Calculated properties

Formula; Space group; Case; Method; Remark; Result; experiment
GaAlP2; R3m, rhombohedral; S-on-P substitution (S_P) (next to 3 Al and 1 P), site fraction 1/14; PBE+D3; -; "net spin moment of the cell 0.994 μB; largest spin moment on one atom 0.525 μB"; -
BaSrH3NO6; P-6, hexagonal; -; MACE-MPA-0 (machine-learned potential); -; highest zone-centre vibration of the computed cell 3651 cm⁻¹; -
L12 Fe3Ni; Pm-3m, cubic; -; PBE; -; net moment 2.04 μB per atom; -
Cd4Zn2SeSTe4; C2; -; PET-OMAD-S (machine-learned potential); -; bulk modulus 47 GPa; -
BaGa2As2(010); P2_1/c, monoclinic; film thickness 4.9 Å; PBEsol; -; surface energy 0.75 J/m²; -
SrCl2(100); Pnnm, orthorhombic; film thickness 6.6 Å; r2SCAN+D3(BJ)-ATM; -; ionization potential 7.73 eV; -
MnFePdNi3Pt2; Amm2, orthorhombic; -; MACE-MPA-0 (machine-learned potential); -; energy of formation -0.20 eV per atom; -
zinc-blende GaN(110); F-43m, cubic; film thickness 4.9 Å; PBEsol; -; ionization potential 5.63 eV; "GaN (P63mc): ionisation energy 7.5 eV (p-type; sum of electron affinity and band gap)"
Sn5SiGe6; P3m1, trigonal; Sb-on-Sn substitution (Sb_Sn) (site 4 of 5), doped with 20% antimony; PBEsol; -; "lattice constant a 4.313 Å; mean distance from the doped site to its 4 nearest neighbours 2.707 Å; change in volume per atom 2.034 %"; -
PdPtF6(11-20); R-3, rhombohedral; film thickness 7.9 Å; PBEsol; -; electron affinity 7.72 eV; -
ScAuSi; P-6m2, hexagonal; -; PET-OMAD-S (machine-learned potential); -; volume 17.2 Å³ per atom; volume 17.42 Å³/atom (diffraction)
Bi4Te3SSe2; Pm; -; PBE+D3(BJ); -; "hole mass (harmonic mean over directions) 0.143 m_e; energy of mixing from Bi2Te2Se and Bi2S2Se in the P2/m structure 18.82 meV/atom"; -
cubic Ca2Si(111); -; film thickness 4.1 Å; r2SCAN+D3(BJ); -; ionization potential 2.80 eV; -
Ti4C3N; R-3m; (11-20) surface, 7.6 Å film; PBE; -; work function 3.57 eV; -
Fe3Ni5; P2/m, monoclinic; -; EAM (force field); -; "shear modulus (Hill average) 61.05 GPa; Young's modulus (Hill average) 161.4 GPa"; -
ZrSnS4; P2/m, monoclinic; nanosheet, 3 ML; PBE+D3(BJ); -; cleavage energy 0.37 J/m²; -
Al7AsSb6; R3m; neutral Al vacancy (site 3 of 7), 42-atom cell; PBEsol; doubtful: it relaxed to a cell whose proportions differ from the given one's by over 8%; calculated gap between filled and empty levels 0.000 eV; -
antifluorite Li2Te; Fm-3m, cubic; -; vdW-DF-cx; doubtful: it includes the strain energy of another functional's geometry; energy of formation -1.04 eV per atom; formation enthalpy -85 kcal/mol (298 K)
B4N3As; P3m1, trigonal; C-on-N substitution (C_N) (site 2 of 3), doped with 8.33% carbon; PBEsol; -; "lattice constant a 2.736 Å; lattice constant c 9.380 Å; mean distance from the doped site to its 4 nearest neighbours 1.617 Å; change in volume per atom 1.989 %"; -
Zn6TeS2Se3(100); C2, monoclinic; film thickness 17.9 Å; RPBE; -; calculated smallest direct gap 1.764 eV; -
YCoC2(010); Amm2, orthorhombic; film thickness 6.8 Å; revPBE; doubtful: it includes the strain energy of another functional's geometry; surface energy 2.18 J/m²; -
WMo2Si6(001); C222, orthorhombic; film thickness 6.6 Å; PBE; doubtful: it includes the strain energy of another functional's geometry; surface energy 1.99 J/m²; -
Hf2TaC3(001); Immm, orthorhombic; film thickness 14.5 Å; PBEsol; -; work function 3.38 eV; -
GaAl3N4(11-20); P3m1, trigonal; film thickness 6.3 Å; PET-OMat-S (machine-learned potential); -; surface energy 2.07 J/m²; -
hcp Fe(0001); P6_3/mmc, hexagonal; film thickness 9.5 Å; r2SCAN; doubtful: it includes the strain energy of another functional's geometry; surface energy 3.15 J/m²; Fe (δ, Im-3m): mean surface energy 2.08 J/m² (at the melting point)
Ge5SiN8; I-4, tetragonal; neutral vacant N site (Va_N) (next to 2 Ge and 1 Si), periodic cell with 28 atoms; PBEsol; doubtful: the moment doesn't fit the electron count, so bands are partly filled on this k-mesh; "net spin moment of the cell 0.579 μB; largest spin moment on one atom 0.123 μB"; -
YNi2B2C; I4/mmm; (100) surface, 7.1 Å film; PBE; -; "mean distance to the nearest neighbour 1.835 Å; distance between the film's outermost nuclei 5.510 Å; shortest distance between two atoms 1.458 Å"; -
Mg2CdZnO4; Cm, monoclinic; neutral vacant Mg site (Va_Mg) (site 2 of 2), periodic cell with 32 atoms; r2SCAN; -; "calculated widest gap near the Fermi level 1.333 eV; calculated gap between filled and empty levels 0.000 eV"; -
In3Al3As5P; Cm, monoclinic; -; GW (G0W0@PBE); -; calculated band gap 1.36 eV; -
Sb2Te3; -; nanosheet; PBE; -; electron affinity 4.34 eV; -
SiO2; -; slab cut parallel to the (010) plane, about 9 Å thick, with sulfur in place of the outermost oxygen; HSE06; -; calculated band gap 2.22 eV; -
LiCl; -; slab cut parallel to the (10-10) plane, thickness t ≈ 14 Å; HSE06@PBE; -; ionization potential 8.53 eV; -